DFT results

formula  space group  system  theory  remark  result  measured
HfTi3O8  C222  -2% biaxial strain in the (001) plane  DFT (PBEsol)  -  E(ε) − E(0) 6.599 meV/atom; average in-plane normal stress (+ tensile, − compressive) -4.211 GPa  -
AuNi2  I4/mmm, No. 139  alternating spin-up and spin-down (110) planes  DFT (PBE)  doubtful: it includes the strain energy of another functional's geometry  E − E(FM start) 33.84 meV per Ni atom  -
nonacobalt octasulfide  Fm-3m, No. 225  biaxially strained by +2.25% in the (001) plane, cell otherwise fixed  DFT (PBE)  -  mean nearest-neighbour (NN) spacing 2.170 Å; shortest bond length from S to its first coordination sphere 2.130 Å; longest S bond length in the first coordination shell 2.427 Å  -
Eu3Sb5O12  I-43m, No. 217  -  MACE-MPA-0 (machine-learned potential)  -  ΔEf -2.10 eV atom⁻¹  -
WTiO4  Cmmm, No. 65  -  LAK  -  density of states N(E) averaged over approximately EF ± 0.2 eV 0.576 states/eV per atom  -
hcp copper  -  biaxially strained by +1% in the (11-20) plane  DFT (PBEsol)  -  lattice parameter a 2.520 Å; c lattice constant 4.178 Å; mass density 9.267 g/cm^3; mean nearest-neighbour (NN) spacing 2.486 Å; shortest bond length from Cu to its first coordination sphere 2.486 Å; longest Cu bond length in the first coordination shell 2.545 Å  unstrained Cu (cubic, Fm-3m): density = 8.96 g/cm³ (298 K)
yttrium(III) chloride  -  two-dimensional (2D) nanosheet  DFT (PBE)  -  CBM depth below vacuum 3.27 eV  -
Sc2Ge2Te5  P-3m1, No. 164  -1.5% strain applied along the [1-100] axis  B3LYP  -  calculated minimum direct band gap 1.501 eV  -
GaAlO3  Cm, No. 8  at p = 5 GPa  PBE0@PBE  -  calculated minimum direct band gap 5.802 eV  GaAlO3 (alloy, R-3c): band gap = 6.45 eV (film, XPS energy-loss onset)
2H-aluminium phosphide  -  biaxially strained by +2% in the (0001) plane  revPBE+D3(BJ)  -  E(ε) − E(0) 9.493 meV/atom; average in-plane normal stress (+ tensile, − compressive) 3.776 GPa  -
Hf3WO8  Amm2, No. 38  -  DFT (PBE)  doubtful  density of states N(E) averaged over approximately EF ± 0.4 eV 0.358 states/eV per atom  -
ZnHfO3  R3c, No. 161  biaxially strained by +1% in the (11-20) plane  DFT (PBEsol)  -  electron effective mass m* 0.37 mₑ  -
EuRh6Pb6  Cmcm  -  PBE+U  -  magnetic moment 0.54 μB per atom  -
Au4PO4Br  C2/m, No. 12  -  DFT (PBEsol)  doubtful  lattice parameter b 3.515 Å; mean nearest-neighbour (NN) spacing 2.168 Å  -
Na3ZrF8  Cmcm, No. 63  -  SevenNet-l3i5+D3(BJ) (machine-learned potential)  -  ΔEf -2.99 eV atom⁻¹  -
TaVRu2  P4/mmm, No. 123  -  DFT (PBE)  -  density of states N(E) averaged over approximately EF ± 0.2 eV 1.013 states/eV per atom; average electron speed at the Fermi level 3.348 10⁵ m/s  -
Te3O4  Pmmm, No. 47  at p = 2 GPa  PBE+D3  -  cell volume per atom 21.7 A^3/atom  -
calcite lutetium orthoborate  -  -  DFT (PBEsol)  -  lowest zone-center optical phonon frequency (negative if imaginary) 97.51 cm^-1; average ε∞ 3.518; polarization-averaged long-wavelength refractive index 1.875; Δn (ne − no) -0.093  -
ordered GeS0.5Te0.5  P4/mmm, No. 123  -  PBEsol+U  -  cell volume per atom 22.8 A^3/atom  -
ordered In0.5Ga0.5Se  I222, No. 23  -  PET-MAD-S 1.6 (machine-learned potential)  -  cell volume per atom 26.1 A^3/atom  -
ordered Cd0.5Zn0.5Te  P3m1, No. 156  biaxially strained by +3% in the (0001) plane, cell otherwise fixed  PET-OMAD-S (machine-learned potential)  -  lowest zone-center optical phonon frequency (negative if imaginary) 36.77 cm^-1  -
TiO2-II  Pbcn  -  PBEsol0  -  calculated minimum direct band gap 4.964 eV  TiO2 (anatase, I41/amd): smallest direct gap = 3.5 eV
lanthanum orthoferrite  Pm-3m, No. 221  -  TPSS  -  density of states N(E) averaged over approximately EF ± 0.2 eV 0.502 states/eV per atom; spin polarization around the Fermi energy -66.07 %; maximum local spin moment 2.354 Bohr magnetons  LaFeO3 (Pnma): ordered moment = 3.77 μB (powder, for Fe, time-of-flight neutron diffraction)
B2 ruthenium monoaluminide  Pm-3m, No. 221  -  CHGNet 0.3.0 (machine-learned potential)  without LO-TO splitting  ω_max(Γ) 164 cm^-1  -
Li2CdZnP2  R3m, No. 160  -4.5% strain applied along the [1-100] axis  r2SCAN meta-GGA  -  calculated electronic band gap 1.25 eV  -
WZ aluminium arsenide  -  -  DFT (PBE)  -  GH 38.43 GPa; isotropic Young's modulus in the Voigt–Reuss–Hill (VRH) scheme 96.87 GPa; relative energy vs. the P63/mmc polymorph -237.2 meV/atom  AlAs (F-43m): shear modulus = 44 GPa, Young's modulus = 116 GPa
CsCl-type CoFe  -  at p = 3 GPa  DFT (PBE)  -  magnetic moment 2.29 μB per atom  CoFe (ordered CsCl type, Pm-3m) at ambient pressure: saturation moment per atom = 2.5 μB (298 K, atomically ordered, approximate value)
TaWCN  Pmm2  +1% biaxial strain in the (001) plane  DFT (PBEsol)  -  longest Ta bond length in the first coordination shell 2.225 Å; strain perpendicular to the (001) plane -0.560 %  -
ordered SnS0.2Te0.8  I4/mmm, No. 139  -  DFT (PBEsol)  doubtful: it includes the strain energy of another functional's geometry  ΔEf -0.28 eV atom⁻¹  -
Zn2PH  P-6m2, No. 187  at p = 2 GPa  DFT (PBEsol)  -  density of states N(E) averaged over approximately EF ± 0.2 eV 0.076 states/eV per atom  -
ordered Sn0.625Ge0.375O  Imm2, No. 44  biaxially strained by +2.25% in the (001) plane  r2SCAN meta-GGA  doubtful  hole conductivity effective mass (directional harmonic mean) 1.468 mₑ  -
NaCrSe2  R-3m, No. 166  biaxially strained by +3% in the (0001) plane  r2SCAN meta-GGA  -  lattice parameter a 3.871 Å; c lattice constant 19.82 Å; mass density 4.513 g/cm^3; mean nearest-neighbour (NN) spacing 2.696 Å; shortest bond length from Se to its first coordination sphere 2.601 Å; longest Se bond length in the first coordination shell 2.601 Å  unstrained NaCrSe2 (rhombohedral, R-3m): a = 3.729, c = 20.48 Å